Computed values

CaBeAsH (space group P3m1) by r2SCAN → C13 26.01 GPa, C33 107.7 GPa, C44 53.10 GPa, ν (Hill average) 0.179, v_L (polycrystal) 6.320 km/s, aggregate shear-wave velocity V_S 3.950 km/s
Sc3InGa2Al4P10 (space group C2) by PET-MAD-S 1.6 (machine-learned potential) → average volume per atom 22.6 Å³ per atom
2H-TaTe2 by HSE06+D3(BJ) → average volume per atom 24.7 Å³ per atom; vs experiment: TaTe2 (C2/m): volume 26.32 Å³/atom (diffraction)
In2WO6 (space group I-42m) by PBEsol (remark: without LO-TO splitting) → highest-frequency Γ mode without LO–TO splitting 983 cm^-1